formula; symmetry; system; lab value; functional; remark; result
(100) NiCoIr2 surface; I-4m2; slab thickness = 7.2 Å; -; HSE06; -; calculated band-gap energy 0.00 eV
InMgBr3; Pnma; neutral V_Mg defect, 40-atom supercell, referenced to the pure elements; -; r²SCAN; -; formation energy E_f 3.59 eV
MgPt2Al; I4/mmm; (100) surface, 8.2 Å film; -; vdW-DF3-opt2; -; DOS near EF (about ±0.2 eV) 0.373 states/eV per atom
(110) AlRh5 surface; P4/mmm; slab thickness = 7.7 Å; -; r2SCAN+SOC; -; work function 5.03 eV
(101) GaRu4Sc5 surface; P4/mmm; slab thickness = 9.4 Å; -; LDA; -; calculated band-gap energy 0.00 eV
MgLa3Al2; P-3m1; -; -; HSE06; -; DOS near EF (about ±0.4 eV) 0.550 states/eV per atom
(11-20) Sn2Au2LaBa surface; P-3m1; slab thickness = 9.6 Å; -; N12; -; DOS near EF (about ±0.2 eV) 0.606 states/eV per atom
Ti2PbSnO6; I4mm; -; -; RS-DDH; -; "photon energy at which the absorption coefficient reaches 10 μm⁻¹ 3.770 eV; optical reflectance for 589 nm light 17.33 %; real refractive index (589 nm) 2.426; optical constant k at λ = 589 nm 0.000; real refractive index (193 nm) 2.950; optical constant k at λ = 193 nm 1.211"
Ru3Sc3BP2; P-62m; Cu_Ru defect, Cu doping level: 16.7%; -; r²SCAN; -; DOS near EF (about ±0.4 eV) 0.325 states/eV per atom
Y3Sc2; R-3m; (11-20) surface, 3.4 Å film; -; rMS-RPBEl; -; work function 2.85 eV
Nb2FeS6; C2/m; two-dimensional structure, 1-layer-thick film; -; SOGGA; doubtful: it includes the strain energy of another functional's geometry; ΔHf -0.83 eV per atom
Ga4Ni2CoCa; R-3m; -; -; r²SCAN; -; ΔHf -0.37 eV per atom
YLiF4; I4_1/a; neutral Li_Y defect, 24-atom supercell, referenced to the pure elements; -; r2SCAN+D3(BJ); doubtful: the cell, or its vacuum, may be too small for this result; formation energy E_f 13.91 eV
GaInFe6B; P-6; -; -; PBEsol; -; "excess enthalpy over a mechanical mixture of P-62m Fe6Ga2B and P-62m Fe6In2B 18.35 meV/atom; VRH shear modulus G 58.07 GPa; Hill Young's modulus EH 154.8 GPa; highest Γ-point phonon frequency of the simulation cell 607.8 cm-1; isotropic Poisson ratio (VRH) 0.333; polycrystalline longitudinal elastic wave velocity vl 5.311 km/s"
Ga4CoRu2Sc; R-3m; Fe_Co defect, sublattice concentration 1/4; -; HSE06; -; DOS near EF (about ±0.4 eV) 0.312 states/eV per atom
ordered InP0.5As0.25Sb0.25; Cm; Si_P defect (site 3 of 4), sublattice concentration 1/8; -; PET-MAD-S 1.6 (machine-learned potential); -; energy of substitution 1.41 eV
Hf3Ta2S5Se5; P3m1; neutral Ta vacancy (site 1 of 2), 45-atom cell; -; HISS; -; DOS near EF (about ±0.4 eV) 0.163 states/eV per atom
ScTeI; Pmmn; two-dimensional structure, 1-layer-thick film; -; LDA; -; electron effective mass 0.59 m0
ordered Ga6Te0.5Se2.5S2; P2/m; -; -; r²SCAN; -; DOS near EF (about ±0.4 eV) 0.303 states/eV per atom
RbY2TlS4; P-6m2; (11-20) surface, 6.0 Å film; -; HISS; -; electron affinity 1.70 eV
Ru7B3; P6_3mc; P_B defect, sublattice concentration 1/12; -; r²SCAN; -; "lattice parameter a 7.505 Å; cell length c 4.730 Å; ⟨dNN⟩ (dopant site, 6-fold coordination) 2.266 Å; change in average atomic volume 1.509 %"
(110) Zn3NiPt surface; C2/c; slab thickness = 8.2 Å; -; WC; -; calculated band-gap energy 0.00 eV
NiSi2; -; film with its surfaces parallel to the (311) planes, approx. thickness 15 Å, Al instead of the outermost Si; -; r²SCAN; -; work function 4.79 eV
ZnBaSi; P6_3/mmc; -; -; r2SCAN+D3(BJ)-ATM; -; DOS near EF (about ±0.2 eV) 0.235 states/eV per atom
CuAu-type InCuS2; -; Bi_In defect, sublattice concentration 1/8; undoped InCuS2 (tetragonal, I-42d): band gap 1.5 eV (direct); HSE06; -; "calculated maximum gap around the Fermi energy 1.558 eV; calculated occupied-unoccupied gap 1.558 eV"
Mg2CaN2; P-3m1; Si_N defect, sublattice concentration 1/12; undoped Mg2CaN2 (trigonal P-3m1): band gap 3.2 eV (powder, 300 K, diffuse reflectance); HSE06; -; "calculated maximum gap around the Fermi energy 1.317 eV; calculated occupied-unoccupied gap 0.000 eV; net spin magnetisation per cell 1 μB; maximum atom-resolved spin moment 0.214 μB"
InSbSeTe2; R-3m; two-dimensional structure, 2L; -; r2SCAN+D3(BJ); -; ionisation energy 4.90 eV
In2AlN2As; P3m1; neutral In vacancy (4-fold site), 24-atom cell; -; OFR2; -; DOS near EF (about ±0.4 eV) 0.384 states/eV per atom
Cu4Ag3; I4/mmm; Cd_Ag defect (12-fold site), sublattice concentration 1/15; -; PBEsol; -; DOS near EF (about ±0.4 eV) 0.287 states/eV per atom
Ni5Pd2Co7; P3m1; Au_Pd defect (next to 6 Ni and 6 Pd), Au doping level: 16.7%; -; r²SCAN; -; "lattice parameter a 2.542 Å; cell length c 28.67 Å; ⟨dNN⟩ (dopant site, 12-fold coordination) 2.627 Å; change in average atomic volume 0.665 %"
(100) SnCu2Te3 surface; Imm2; slab thickness = 8.6 Å; -; LDA; -; work function 5.19 eV
BeCu; Pm-3m; (110) surface, 3.8 Å film; -; PET-OMAD-S (machine-learned potential); -; surface formation energy 1.87 J m-2